Computed values

intermetallic TaRh3 [P63/mmc, no. 194] was studied in r2SCAN+D3(BJ), where its volume equals 14.2 Å³ per atom. In experiments on TaRh3 (Pm-3m), the volume is 14.38 Å³/atom (diffraction). Within DFT-PBEsol, the mercury zinc telluride HgZnTe2 [I-42d, no. 122] is found to have a volume of 30.9 Å³ per atom.